| Compound | Space group | Case | Method | Remark | Result | experimental value |
|---|---|---|---|---|---|---|
| Sc5Ir6Sn | C2/m | - | r²SCAN | - | density of states within about 0.4 eV of the Fermi level 0.289 states/eV per atom | - |
| Pb8SeS5Te2 | Fmm2 | - | EV93 | doubtful | hole mass (harmonic mean over directions) 0.202 m_e | - |
| KH$_{2}$N | P2$_{1}$2$_{1}$2 | N$_{i}^{×}$ center, 32-atom simulation cell | r2SCAN+D4 | - | net spin moment of the cell 1 μB; largest spin moment on one atom 0.326 μB | - |
| orthorhombic cadmium orthostannate | - | C$_{O}$ center (5-fold site), 1 out of 16 | r²SCAN | - | lattice constant a 5.587 Å; lattice constant b 10.04 Å; lattice constant c 3.209 Å; mean distance from the doped site to its 5 nearest neighbours 2.326 Å; change in volume per atom 1.385 % | - |
| Na$_{5}$H$_{4}$F | C2/m | - | optB88-vdW | - | hole mass (harmonic mean over directions) 1.769 m_e | - |
| Ir$_{7}$Si | Fm-3m | - | LDA | - | density of states within about 0.4 eV of the Fermi level 0.830 states/eV per atom | - |
| Zr10NiSnSb4 | C2 | neutral Ni-on-Zr antisite (6-fold site), 32-atom cell, from the pure elements | r2SCAN-L | doubtful: it includes the strain energy of another functional's geometry | formation energy 1.25 eV | - |
| SrCo$_{3}$Rh$_{2}$P$_{2}$ | Cm | - | PET-OMat-S (machine-learned potential) | - | bulk modulus 128 GPa | - |
| PuTa2Rh9 | P-3m1 | - | HSE | - | density of states within about 0.4 eV of the Fermi level 0.541 states/eV per atom; spin polarisation near the Fermi level 17.40 %; largest spin moment on one atom 4.330 μB | - |
| Ba3NiO4 | R-3c | As substituting for O (next to 1 Ni), 1 in 16 | r2SCAN+rVV10 | - | net spin moment of the cell 7 μB; largest spin moment on one atom 1.406 μB | - |
| Ti4InGa | C2/m | - | r²SCAN | - | formation energy -0.29 eV/atom | - |
| D0c Pt$_{3}$Al | - | Mg$_{Al}$ center, x_Mg = 12.5% | GGA-PBEsol | - | density of states within about 0.4 eV of the Fermi level 0.583 states/eV per atom | - |
| MgCd$_{5}$Te$_{6}$ | P2 | Mg$_{i}^{×}$ center, 24-atom simulation cell | GGA-PBEsol | doubtful | net spin moment of the cell 0.233 μB; largest spin moment on one atom 0.038 μB | - |
| RbKN$_{4}$ | C2/m | - | HSE | - | calculated band gap 0.00 eV | - |
| Ba$_{2}$PtPd | P2$_{1}$/m | - | SG4 | - | shear modulus (Hill average) 16.69 GPa; Young's modulus (Hill average) 43.81 GPa; Poisson's ratio (Hill average) 0.313; longitudinal speed of sound in a polycrystal 2.697 km/s; transverse speed of sound in a polycrystal 1.408 km/s; elastic Debye temperature 153.7 K | - |
| Ba4InO | I41/a | (001) surface, 13.5 Å film | r2SCAN+rVV10 | - | surface energy 0.43 J/m2 | - |
| TiTaO$_{4}$ | P2/c | (010)-oriented surface, slab thickness = 5.6 Å | r2SCAN+D3(BJ)-ATM | - | magnetic moment 0.17 μB/atom | - |
| ScCoFeGe$_{2}$ | I-4m2 | - | EV93 | - | density of states within about 0.2 eV of the Fermi level 0.588 states/eV per atom | - |
| In2S3 | R-3c | Te substituting for In, 1 in 16 | HSE | - | calculated widest gap near the Fermi level 1.373 eV; calculated gap between filled and empty levels 0.000 eV | undoped In2S3 (β, I41/amd): band gap 2.0 eV (direct) |
| CaLaAuCu | F-43m | Y$_{Ca}$ center, 1 out of 8 | vdW-DF3-opt1 | doubtful: it includes the strain energy of another functional's geometry | substitution energy -0.01 eV | - |
| Ba$_{3}$VO$_{6}$ | Cmc2$_{1}$ | Cs$_{Ba}$ center (7-fold site), x_Cs = 8.33% | r2SCAN+D3(BJ) | - | largest spin moment on one atom 0.680 μB | - |
| CaTi2O4-type magnesium chromite | - | S$_{O}$ center (next to 3 Cr and 2 Mg), 1 out of 24 | HSE | not the ground state | calculated widest gap near the Fermi level 3.288 eV; calculated gap between filled and empty levels 3.288 eV; net spin moment of the cell 36 μB; largest spin moment on one atom 2.606 μB | MgCr2O4 (Fd-3m): band gap 3.1 eV (nanostructure) |
| LaRh$_{4}$Ge$_{2}$ | P4$_{2}$/mnm | V$_{La}^{×}$ center, 28-atom supercell, referenced to the pure elements | PET-MAD-S 1.6 (machine-learned potential) | - | formation energy 3.94 eV | - |
| Y$_{2}$Ir$_{3}$Rh | R-3m | - | SG4 | - | density of states within about 0.4 eV of the Fermi level 0.747 states/eV per atom | - |